Calculated properties

According to GGA-PBEsol, Zr4Ag3Pt5Sn4 (P-43m) (remark: without LO-TO splitting) has a highest optical phonon frequency at Γ of 193 1/cm. According to GGA-PBEsol, Ga2CS (P-4m2) (remark: without LO-TO splitting) has a highest optical phonon frequency at Γ of 642 1/cm. At the MACE-MPA-0 (machine-learned potential) level, tetragonal Ca$_{2}$MgAg$_{4}$Al$_{3}$ (P-4m2) (remark: without LO-TO splitting) shows a highest optical phonon frequency at Γ of 268 1/cm. At the rev-vdW-DF2 level, trigonal Mg$_{2}$In$_{2}$S$_{3}$Te$_{2}$ (P-3m1) (remark: without LO-TO splitting) shows a highest optical phonon frequency at Γ of 370 1/cm. At the PET-OMat-S (machine-learned potential) level, La2Pd4Pt2Si (C2/m) (remark: without LO-TO splitting) shows a highest optical phonon frequency at Γ of 376 1/cm. According to PET-OMat-S (machine-learned potential), monoclinic ZrSnMoO$_{6}$ (Cm) (remark: doubtful: it relaxed to a cell whose proportions differ from the given one's by over 8%; without LO-TO splitting) has a highest optical phonon frequency at Γ of 742 1/cm. At the SevenNet-0 (machine-learned potential) level, rhombohedral Ir$_{3}$CuAl$_{3}$ (R3m) (remark: without LO-TO splitting) shows a highest optical phonon frequency at Γ of 419 1/cm. According to GGA-PBEsol, cubic perovskite CsPbCl$_{3}$ (-1% biaxial strain in the (001) plane) (remark: without LO-TO splitting) has a highest optical phonon frequency at Γ of 156 1/cm. At the GGA-PBEsol level, rhombohedral BeZn$_{6}$Se$_{7}$ (R3m) (remark: without LO-TO splitting) shows a highest optical phonon frequency at Γ of 524 1/cm. According to GGA-PBEsol, rhombohedral TiMo$_{2}$Ni (R-3m) (remark: without LO-TO splitting) has a highest optical phonon frequency at Γ of 269 1/cm. According to HSE, trigonal CuAuBiSn$_{2}$ (P3m1) (remark: without LO-TO splitting) has a highest optical phonon frequency at Γ of 173 1/cm. At the PET-OMat-S (machine-learned potential) level, Lu4PdPtN4 (Cmmm) (remark: without LO-TO splitting) shows a highest optical phonon frequency at Γ of 636 1/cm. According to PET-OMat-S (machine-learned potential), Cu3CeB2 (P6/mmm) (remark: without LO-TO splitting) has a highest optical phonon frequency at Γ of 472 1/cm. At the GGA-PBEsol level, YPd2Zn3 (P6/mmm) (remark: without LO-TO splitting) shows a highest optical phonon frequency at Γ of 259 1/cm. According to rev-vdW-DF2, PbMgPF (P4/nmm) (remark: without LO-TO splitting) has a highest optical phonon frequency at Γ of 362 1/cm. At the PET-OMat-S+D3(BJ) (machine-learned potential) level, Cd5Be2STe6 (Cm) (remark: without LO-TO splitting) shows a highest optical phonon frequency at Γ of 539 1/cm. According to PET-MAD-S 1.6 (machine-learned potential), orthorhombic Zr$_{3}$TiHf$_{2}$Ge$_{4}$ (Amm2) (remark: without LO-TO splitting) has a highest optical phonon frequency at Γ of 251 1/cm. According to GGA-PBEsol, cubic Ta$_{7}$Ni (Im-3m) (remark: without LO-TO splitting) has a highest optical phonon frequency at Γ of 195 1/cm. According to rVV10, triclinic C$_{50}$H$_{60}$N$_{4}$S$_{2}$ (P-1) (at 4 GPa) (remark: doubtful: the cell isn't fully relaxed; without LO-TO splitting) has a highest optical phonon frequency at Γ of 3171 1/cm. At the GGA-PBEsol level, tetragonal FeCo$_{2}$Ga$_{3}$ (P4/mmm) (remark: without LO-TO splitting) shows a highest optical phonon frequency at Γ of 282 1/cm. At the PET-OMat-S (machine-learned potential) level, orthorhombic Nb$_{2}$Pt$_{5}$Al (Pmmm) (remark: without LO-TO splitting) shows a highest optical phonon frequency at Γ of 302 1/cm. At the DFT-LDA level, tetragonal MnFe$_{3}$In$_{4}$ (P4/mmm) (remark: doubtful: it relaxed to a cell whose proportions differ from the given one's by over 8%; without LO-TO splitting) shows a highest optical phonon frequency at Γ of 236 1/cm. According to GGA-PBEsol, cubic KF (Fm-3m) (remark: without LO-TO splitting) has a highest optical phonon frequency at Γ of 181 1/cm. Experimentally, KF (Fm-3m) has a highest zone-centre phonon of 185.8 cm⁻¹. At the SevenNet-l3i5 (machine-learned potential) level, monoclinic CoAgRu$_{6}$ (P2/m) (remark: without LO-TO splitting) shows a highest optical phonon frequency at Γ of 251 1/cm.